| crystal | space group | system | method | remark | average volume per atom [Å³ per atom] | measured |
|---|---|---|---|---|---|---|
| TiTaW2Co12 | Amm2 | - | DFT (PBEsol) | - | 11.2 | - |
| ordered MoSe1.25S0.75 | Cm | - | r²SCAN+D3(BJ) | - | 19.5 | - |
| ScI2 | Fm-3m | - | rev-vdW-DF2 | - | 33.0 | - |
| ordered MoS1.25Se0.75 | P3m1 | (0001) plane strained biaxially by -1% | PET-MAD-S 1.6+D3(BJ) (machine-learned potential) | - | 18.5 | - |
| TiAl | P-6m2 | -1% biaxial strain in the (0001) plane | EAM (force field) | - | 16.4 | - |
| LaLuTa2O8 | P2 | - | r2SCAN meta-GGA | - | 12.9 | - |
| In2SSe2 | P3m1 | at 3 GPa | PBE+D3(BJ) | - | 22.8 | - |
| NbN | I41md | - | PET-OMAD-S+D3(BJ) (machine-learned potential) | - | 10.4 | NbN (Fm-3m): volume 10.50 Å³/atom (diffraction) |
| W8SiCN6 | Fmm2 | uniaxial strain ε = -2% along [100] | PET-MAD-S 1.6 (machine-learned potential) | - | 10.8 | - |
| ordered HgSe0.8Te0.2 | I-4m2 | - | DFT (PBEsol) | - | 30.0 | - |
| PtNiSi2 | Pmc21 | uniaxial strain ε = -1% along [010] | DFT (PBE) | - | 13.7 | - |
| Sc2SeTe2 | R3m | - | MACE-MPA-0+D3(BJ) (machine-learned potential) | - | 26.6 | - |
| Co3Ni2Si10 | C2/m | uniaxial strain ε = +2% along [010] | DFT (PBE) | - | 13.1 | - |
| β-MgPd3 | Pm-3m | - | DFT (PBEsol) | - | 14.9 | - |
| Hf2SnSe6 | Immm | P = 1 GPa | DFT (PBE) | - | 24.2 | - |
| SiWO5 | I4mm | at 1.5 GPa | PET-OMAD-S (machine-learned potential) | - | 14.6 | - |
| wurtzite AlN | P63mc | uniaxial strain ε = +1% along [0001] | MEAM (force field) | - | 10.5 | unstrained AlN (P63mc): volume 10.43 Å³/atom (diffraction) |
| Ba2TiSnO6 | P4/mmm | - | DFT (PBEsol) | - | 13.4 | - |
| Ta3VC2 | P63/mmc | - | AM05 | doubtful | 13.0 | - |
| Nd2AlGaO6 | R-3 | - | SevenNet-l3i5 (machine-learned potential) | - | 11.4 | - |
| SnCd4SeTe4 | R3m | - | DFT (PBEsol) | - | 26.8 | - |
| Cd6TeS3Se2 | Cm | - | DFT (PBE) | - | 28.8 | - |
| fcc Cu | - | - | DFT-LDA | - | 11.1 | volume 11.79 Å³/atom (293 K, diffraction) |
| FeMn2Ni3 | P4mm | - | MACE-MPA-0 (machine-learned potential) | - | 11.5 | - |
| GeSc2Se2Te2 | I-4m2 | (001) plane strained biaxially by +1.6% | DFT (PBE) | - | 27.5 | - |
| Zn3SSeTe | P3m1 | - | PET-MAD-S 1.6 (machine-learned potential) | - | 23.5 | - |
| Cd2ZnTe3 | P3m1 | P3m1 order with 33% unlike pairs | MACE-MPA-0 (machine-learned potential) | - | 34.4 | - |
| LiPdMnF6 | P42nm | - | PBE+U | - | 12.5 | - |
| Sc2InGaS6 | P-6m2 | - | DFT (PBEsol) | - | 21.6 | - |
| In3Ga3S2Se4 | Cm | uniaxial strain ε = -3% along [100] | r²SCAN+D3(BJ) | - | 25.6 | - |
| Cu6AlSn | Pmm2 | - | PET-OMAD-S (machine-learned potential) | - | 12.9 | - |
| Cd2HgZnS4 | P3m1 | ordered P3m1 structure with 20% unlike-atom pairs | DFT (PBEsol) | - | 23.5 | - |